Simulation summary

NiSnSb2 (R3m), (11-20) face, 4.2 Å thick / DFT-PBEsol / surface energy γ 0.59 J/m2
CoNiGeSi (P21) / DFT-PBE / DOS within ~0.2 eV of EF 0.443 states/eV per atom
WC-type molybdenum monocarbide / DFT-PBE / a-axis lattice constant 2.915 Å / lattice parameter c 2.826 Å / crystal density 8.620 g cm⁻³ / nearest-neighbor distance averaged over all atoms 2.198 Å / shortest interatomic distance d_min 2.198 Å [experimental value: a = 2.904, c = 2.815 Å (simple hexagonal), density 8.7 g/cm³ (γ, hexagonal)]
WMo3Te8 (P-6m2), Sb-for-Te substitution (site 2 of 4), 1 out of 24 / PET-OMat-S (machine-learned potential) (remark: doubtful: it includes the strain energy of another functional's geometry) / substitutional energy 0.96 eV
Na2ZnSnO4 (C2/m), (010) face, 7.9 Å thick / PBEsol+D3 (remark: doubtful: it includes the strain energy of another functional's geometry) / surface energy γ 1.79 J/m2
hafnium trialuminide (C2/m), Ga-for-Al substitution (site 1 of 3), 1 out of 24 / PW91 (remark: doubtful: it includes the strain energy of another functional's geometry) / substitutional energy 0.00 eV
rock-salt HfC (Fm-3m), (001) surface, 11.4 Å film / DFT (LDA) / surface energy γ 2.12 J/m2 [experimental value: HfC (phase not stated): mean surface energy 1.825 J/m² (1773 K, multiphase equilibrium)]
PbSn3O8 (Cmmm) / DFT-PBEsol / softest optical mode frequency at q = 0 (negative if unstable) 72.57 cm-1
SnSiGe2S4Se4 (Pm), neutral S vacancy (next to 2 Ge and 1 Sn), 24-atom cell / r2SCAN+rVV10 (remark: doubtful) / DOS within ~0.4 eV of EF 0.104 states/eV per atom
NiFe7N2 (P4/mmm) / DFT-r2SCAN / net spin moment 1.96 μB per atom
In4AsPSb2 (Pm) / MS2 (remark: doubtful: it includes the strain energy of another functional's geometry) / mixing energy relative to In2AsSb and In2PSb in the Pmn21 structure 1.202 meV atom⁻¹
wurtzite cadmium selenide, (11-20) face, 8.6 Å thick / DFT-HSE06 / conduction band minimum below the vacuum level 3.91 eV [experimental value: CdSe (hexagonal, P63mc): electron affinity 4.95 eV]
tetragonal CsAuCl3 perovskite, neutral Cl on the Au site (4-fold site), 30-atom host supercell, chemical potentials taken from the elemental phases / DFT-PBEsol / formation energy 0.94 eV
AlGaSb2 (P3m1) / DFT-PBEsol / average volume per atom 28.9 Å³/atom
SnSi2Ge3 (P1), neutral Sn interstitial, 24-atom host supercell, chemical potentials taken from the elemental phases / DFT-PBEsol (remark: doubtful) / formation energy 2.17 eV
Ru2Pt (Immm) / r2SCAN+D3(BJ)-ATM / DOS within ~0.2 eV of EF 0.804 states/eV per atom / avg. Fermi velocity vF 4.903 10⁵ m/s
Mg2SnSiN4 (I-4), (100) surface, 9.4 Å film / DFT-PBEsol / ionization potential (IP) 5.21 eV
Ti3Co2NiGeSi2 (Pm) / DFT-PBEsol / crystal density 6.451 g cm⁻³ / nearest-neighbor distance averaged over all atoms 2.396 Å / a-axis lattice constant 6.027 Å / cell length b 3.658 Å / lattice parameter c 6.031 Å / lattice angle β of the conventional cell 119.6 °
SiO2 (P21) / PBE0@PBE / theoretical E_gap 8.28 eV [experimental value: SiO2 (quartz, P3121): band gap 9.0 eV (approximate)]
ZnSe, (110) film, about 10 Å thick, with O for the outermost Se / revPBE / conduction band minimum below the vacuum level 4.52 eV
ScGaO3 (Cm), neutral Cu interstitial defect, 30-atom host supercell, chemical potentials taken from the elemental phases / MACE-MPA-0 (machine-learned potential) / formation energy 3.11 eV
AlBN2 (Cm), (010) face, 4.0 Å thick / DFT-PBEsol / ionization potential (IP) 4.83 eV
hcp Ir (P63/mmc), Mn substituting for Ir, 2.78% Mn / DFT-PBE / a-axis lattice constant 2.747 Å / lattice parameter c 4.443 Å / average bond length at the dopant site (12 nearest neighbors) 2.716 Å / change in cell volume per atom -0.434 %
bismuth(III) sulfide, 2D form / PBE+D3(BJ) / ionization potential (IP) 6.38 eV
BiSbSeTe2 (Cm), Cl-for-Se substitution (3-fold site), 1 out of 6 / PBE+D3(BJ) (remark: doubtful) / substitutional energy -0.34 eV
Sr3HfTi2O9 (Cmmm), Bi-for-Ti substitution, 1 out of 4 / DFT-PBEsol / a-axis lattice constant 5.651 Å / cell length b 17.24 Å / lattice parameter c 4.045 Å / average bond length at the dopant site (6 nearest neighbors) 2.172 Å / change in cell volume per atom 5.279 %
Ga4PN2As (Pmm2) / DFT-PBE / crystal density 5.191 g cm⁻³ / nearest-neighbor distance averaged over all atoms 2.144 Å / a-axis lattice constant 3.594 Å / cell length b 7.218 Å / lattice parameter c 5.090 Å / average nearest-neighbor distance around P (CN = 4) 2.313 Å
Ga4AlSb5 (R3m) / DFT-PBEsol (remark: without LO-TO splitting) / maximum zone-center phonon frequency (no LO-TO splitting) 322 cm-1
nickel monoaluminide (P213), (110) face, 9.8 Å thick / DFT-PBEsol / work function φ 4.40 eV [experimental value: NiAl (CsCl structure (B2), Pm-3m): work function 4.81 eV ((110) face, photoemission low-energy cutoff)]
SnGe2Se2Te (P3m1), (11-20) face, 8.3 Å thick / DFT-PBE / surface energy γ 0.19 J/m2
Hf3Ti2Ga3 (P63/mcm) / DFT-PBEsol / DOS within ~0.4 eV of EF 0.867 states/eV per atom / spin polarization near EF -4.53 % / highest spin moment of any atom 0.206 μB
Si4GeC3 (P-43m) / DFT-PBE / mixing energy relative to SiC and SiGe in the F-43m structure 403.0 meV atom⁻¹